α′-InAg3 (Pm-3m); vdW-DF-cx; volume: 18.2 Å³ per atom; vs experiment: volume 17.79 Å³/atom (diffraction)